Simulation summary

orthorhombic MnFe$_{2}$Pd (Pmmm), lattice parameters set to MnFe$_{2}$Ni values
functional: PBE+D2
remark: doubtful
density of states within about 0.2 eV of the Fermi level: 0.908 states/eV per atom
mean Fermi velocity: 3.115 10⁵ m/s
spin polarisation near the Fermi level: -2.72 %
largest spin moment on one atom: 2.100 μB

tetragonal ordered Hf$_{0.75}$Zr$_{0.25}$N (I4/mmm)
functional: PET-OMat-S (machine-learned potential)
shear modulus (Hill average): 134.7 GPa
Young's modulus (Hill average): 342.7 GPa
elastic constant C11: 515.0 GPa
elastic constant C12: 119.1 GPa
elastic constant C13: 118.8 GPa
elastic constant C33: 513.3 GPa

trigonal Na$_{2}$CuBr$_{3}$ (P$\bar{3}$m1)
functional: r²SCAN+D3(BJ)
mean electron effective mass: 0.30 electron masses

rhombohedral Bi$_{2}$FeAlO$_{6}$ (R3)
functional: DFT-PBEsol
remark: without LO-TO splitting
highest zone-center phonon frequency: 672 cm⁻¹

Na9Sn4 (Cmcm), +1.5% shear strain between [010] and [001]
functional: r²SCAN+D3(BJ)
density of states within about 0.4 eV of the Fermi level: 0.282 states/eV per atom

rhombohedral ScAl$_{3}$O$_{6}$ (R3)
functional: SevenNet-l3i5+D3(BJ) (machine-learned potential)
lowest optical phonon at the zone centre (negative if imaginary): 246.1 cm⁻¹

tetragonal Ru$_{4}$Pt$_{2}$NiAl$_{7}$ (P4mm), uniaxial strain ε = -0.8% along [110]
functional: DFT-r2SCAN
calculated band gap: 0.00 eV

tetragonal ordered Na$_{0.8}$Li$_{0.2}$F (I4/mmm), (001)-plane biaxial strain: -2%
functional: DFT-r2SCAN
energy relative to the unstrained cell: 4.150 meV/atom
mean in-plane stress, positive in tension: -3.067 GPa

trigonal Y$_{3}$GaN$_{4}$ (P3m1), at 8 GPa
functional: HSE06@PBE
calculated band gap: 1.71 eV

monoclinic ScBP$_{2}$ (C2/m)
functional: SCAN
density of states within about 0.2 eV of the Fermi level: 0.265 states/eV per atom

rhombohedral B$_{2}$NP (R3m)
functional: revPBE
formation energy: -0.18 eV per atom

Ga5Al3Te8 (P3m1)
functional: PBE+D3(BJ)
hole mass (harmonic mean over directions): 0.217 m_e

perovskite CsCaCl$_{3}$, under biaxial strain of +3% in the (110) plane, other dimensions fixed
functional: GW (G0W0@PBE)
calculated band gap: 7.61 eV

Li2O (Fm-3m), at 1.5 GPa
functional: rigid-ion Morse (force field)
volume: 8.1 Å³ per atom
expt.: Li2O (Fm-3m) at ambient pressure: volume 8.26 Å³/atom (diffraction)

orthorhombic Ag$_{2}$O$_{3}$ (Fdd2), uniaxial strain ε = +0.8% along [001]
functional: DFT-PBE
lattice constant a: 10.57 Å
lattice constant b: 12.92 Å
lattice constant c: 3.881 Å
density: 6.612 g/cm³
mean distance to the nearest neighbour: 2.002 Å
shortest distance from Ag to its first shell of neighbours: 1.980 Å
expt.: Ag2O3 (Fdd2): a = 10.49, b = 12.869, c = 3.664 Å (diffraction, on the paper's own axes); unstrained Ag2O3 (Fdd2): density 7.084 g/cm³

tetragonal Cu$_{2}$PbTiO$_{4}$ (I$\bar{4}$m2)
functional: DFT-PBE
density: 6.993 g/cm³
mean distance to the nearest neighbour: 2.103 Å
lattice constant a: 4.143 Å
lattice constant c: 12.35 Å
mean distance from the Cu site to its 4 nearest neighbours: 2.213 Å